Computed values

| Formula | Space group | System | experiment | Functional | Result |
|---|---|---|---|---|---|
| perovskite-type LaRh₃B | - | - | a = 4.256 Å (diffraction) | r2SCAN | length of lattice vector a 4.258 Å; theoretical density 9.861 g/cc; avg. NN distance rNN 2.305 Å |
| HfGa₃ | No. 69 | - | - | r2SCAN | length of lattice vector a 5.446 Å; b-axis length 5.464 Å; lattice constant c 9.027 Å; theoretical density 9.586 g/cc; avg. NN distance rNN 2.723 Å; mean Ga–neighbor distance (12 nearest neighbors) 2.888 Å |
| Cu2MgGeSSe3 | Cm | at 2 GPa | - | r2SCAN | length of lattice vector a 7.911 Å; b-axis length 7.922 Å; lattice constant c 6.666 Å; theoretical density 4.847 g/cc; avg. NN distance rNN 2.321 Å; ⟨d⟩ from the Mg site to its 4 NNs 2.532 Å |
| Al2TaNbO8 | Immm | - | - | r2SCAN | length of lattice vector a 5.974 Å; b-axis length 6.380 Å; lattice constant c 6.497 Å; theoretical density 6.113 g/cc; avg. NN distance rNN 1.939 Å |
| Li₂LuO₆I | No. 148 | P = 8 GPa | - | r2SCAN | length of lattice vector a 5.031 Å; lattice constant c 14.50 Å; theoretical density 6.454 g/cc; avg. NN distance rNN 1.899 Å; ⟨d⟩ from the Lu site to its 6 NNs 2.176 Å |
| NaLi2As | R3m | - | - | PBEsol | length of lattice vector a 4.381 Å; lattice constant c 14.89 Å; theoretical density 2.249 g/cc; avg. NN distance rNN 2.617 Å |
| InGa₅P₃Sb₃ | No. 156 | P = 1 GPa | - | r2SCAN | length of lattice vector a 4.104 Å; lattice constant c 20.53 Å; theoretical density 5.111 g/cc; avg. NN distance rNN 2.480 Å; shortest Sb–neighbor distance in the first coordination shell 2.567 Å; distance from antimony to the furthest atom in its first coordination sphere 2.705 Å |
| Y₃Ru₂In | No. 123 | - | - | PBEsol | length of lattice vector a 3.429 Å; lattice constant c 10.80 Å; theoretical density 7.628 g/cc; avg. NN distance rNN 2.957 Å |
| β-Ga2O3 | C2/m | +2.4% biaxial strain in the (100) plane | Ga2O3 (C2/m): a = 4.982, c = 13.433 Å (298 K, on the paper's own axes); unstrained Ga2O3 (β, C2/m): density = 5.863 g/cm³ | r2SCAN | length of lattice vector a 11.96 Å; b-axis length 3.112 Å; lattice constant c 5.948 Å; theoretical density 5.817 g/cc; avg. NN distance rNN 1.868 Å; shortest O–neighbor distance in the first coordination shell 1.847 Å |
| LaThN₂I | No. 11 | P = 3 GPa | - | HSE06 | length of lattice vector a 7.296 Å; b-axis length 4.237 Å; lattice constant c 8.253 Å; theoretical density 7.127 g/cc; avg. NN distance rNN 2.517 Å; shortest La–neighbor distance in the first coordination shell 2.369 Å |
| K₂CaIBr₃ | No. 8 | - | - | r2SCAN | length of lattice vector a 13.84 Å; b-axis length 4.346 Å; lattice constant c 9.359 Å; theoretical density 3.271 g/cc; avg. NN distance rNN 3.056 Å; lattice parameter β (conventional cell) 119.0 degrees |
| La₂RuPd | No. 123 | - | - | r2SCAN | length of lattice vector a 3.559 Å; lattice constant c 7.419 Å; theoretical density 8.574 g/cc; avg. NN distance rNN 3.101 Å |
| Ti₅Ga | No. 65 | +2% [001] uniaxial strain | - | r2SCAN | length of lattice vector a 4.007 Å; b-axis length 12.19 Å; lattice constant c 4.086 Å; theoretical density 5.142 g/cc; avg. NN distance rNN 2.842 Å; shortest Ti–neighbor distance in the first coordination shell 2.833 Å |
| ZnLiVO4 | Cmcm | at 5 GPa | ZnLiVO4 (spinel, Fd-3m): density = 4.34 g/cm³ (high-pressure spinel form, X-ray density) | r2SCAN | length of lattice vector a 5.576 Å; b-axis length 8.435 Å; lattice constant c 6.125 Å; theoretical density 4.318 g/cc; avg. NN distance rNN 1.775 Å; ⟨d⟩ from the Zn site to its 6 NNs 2.078 Å |
| Ta₅Fe | No. 123 | - | - | r2SCAN | length of lattice vector a 3.204 Å; lattice constant c 9.857 Å; theoretical density 15.77 g/cc; avg. NN distance rNN 2.772 Å; shortest Ta–neighbor distance in the first coordination shell 2.712 Å; distance from tantalum to the furthest atom in its first coordination sphere 3.437 Å |
| Au₃Zn₂ | No. 12 | - | - | PBEsol | length of lattice vector a 4.623 Å; b-axis length 14.79 Å; lattice constant c 3.024 Å; theoretical density 15.29 g/cc; avg. NN distance rNN 2.691 Å; mean Au–neighbor distance (12 nearest neighbors) 2.838 Å |